[HISS] YTe [P-6m2]: theoretical E_g = 0.00 eV [measured: YTe (Fm-3m): band gap = 0 eV (a metal, no gap)]
[r2SCAN] Nb₅W₄ [I4/mmm], biaxially strained by -0.5% in the (001) plane: volume = 16.9 Å³/atom
[r²SCAN+D3(BJ)] C₈H₁₆N₂O₈S₂ [P1̄], -1.5% [001] uniaxial strain (remark: doubtful): electron band mass = 3.99 m0
[HSE06] ordered Si₀.₅Ge₀.₂₅Sn₀.₂₅ [P2/m], biaxially strained by +1% in the (010) plane (remark: doubtful: the step to a band edge, which was taken from another method's bands, may not hold here): theoretical E_g = 0.00 eV
[HSE06] Ag3NbSe2Te2 [Fmm2], on the lattice of K3NbSe2Te2: mean nearest-neighbour distance = 2.617 angstrom, average Ag-site bond length (6 nearest neighbors) = 3.467 angstrom
[BEEF-vdW] Ti3NbRu3Co [Amm2]: magnetization M = 0.19 Bohr magnetons per atom
[SevenNet-l3i5 (machine-learned potential)] Zr₂NbGe₂ [P4/mbm]: bulk modulus B = 143 GPa
[LDA] ZrMnPd₆ [P4/mmm]: C13 = 174.6 GPa, C33 = 272.0 GPa, C44 = 116.6 GPa, maximum atom-resolved spin moment = 3.809 Bohr magnetons, MAE (positive for easy axis) = -0.009 meV/atom, E_MCA/V (easy axis positive) = -0.098 MJ/m³
[vdW-DF-C09] La₂Ir₄GaPb₃ [P4̄m2]: near-Fermi-level density of states (DOS, window half-width ≈ 0.2 eV) = 0.621 states/eV per atom
[PBEsol] IrMn7 [Fm-3m], +0.5% uniaxial strain along [001] (remark: doubtful): magnetization M = 0.00 Bohr magnetons per atom
[r2SCAN] C₁₀H₈Br₂Cl₂Sb₂Pt [P1̄] (remark: doubtful: it includes the strain energy of another functional's geometry): E_f = 0.02 eV per atom
[DD-r²SCANH] YGaI2Cl2 [P-1], +2% biaxial strain in the (001) plane: theoretical E_g = 3.53 eV
[PET-OMat-S (machine-learned potential)] MgTiZn [P4/nmm]: bulk modulus B = 63 GPa
[MS-PBEl] CaMoMnP₂ [I4̄m2], in the unit cell of CaCrMnP₂: theoretical E_g = 0.00 eV
[PBEsol+DMFT] D03 Fe₃Ge: largest paramagnetic-state d-shell local moment at long times = 2.357 Bohr magnetons, largest unscreened (instantaneous) d-shell local moment = 2.612 Bohr magnetons
[SevenNet-l3i5 (machine-learned potential)] Rb₂UO₄ (rubidium monouranate) [Cmmm]: volume = 24.4 Å³/atom
[r2SCAN] Bi₂Sb₂Se₃Te₃ [Imm2]: near-Fermi-level density of states (DOS, window half-width ≈ 0.2 eV) = 0.561 states/eV per atom
[AM05] TiPtPb [F-43m], on the lattice of HfPtPb: modulus of rigidity (Hill average) = 37.59 GPa, E_VRH = 99.82 GPa, C11 = 146.0 GPa, C12 = 71.89 GPa, C44 = 37.94 GPa
[Stillinger-Weber (force field)] Hg₄ZnSe₄Te [Imm2]: volume = 28.1 Å³/atom
[HSE06] NaSrSbCl6 [P312]: volume = 30.3 Å³/atom
[PET-MAD-S 1.6 (machine-learned potential)] InB₂Al₄N₇ [R3m]: lowest Γ-point phonon frequency excluding acoustic modes (imaginary reported as negative) = 63.87 1/cm
[BEEF-vdW] RuO₄ (ruthenium tetraoxide) [C2/c], biaxially strained by +1% in the (001) plane: volume = 18.3 Å³/atom
[PBEsol] UNi₂Ge₂ [I4/mmm], biaxially strained by +2% in the (100) plane: volume = 15.6 Å³/atom [measured: unstrained UNi2Ge2 (I4/mmm): volume = 15.96 Å³/atom (diffraction)]
[TM] 2H-WTe2 [P63/mmc], at 1 GPa: absorption edge at α = 10 μm⁻¹ = 1.411 eV, spectral reflectance at 589 nm = 45.35 %, refractive index at 589 nm = 4.689, imaginary refractive index (589 nm) = 1.399, refractive index at 193 nm = 1.617, imaginary refractive index (193 nm) = 1.984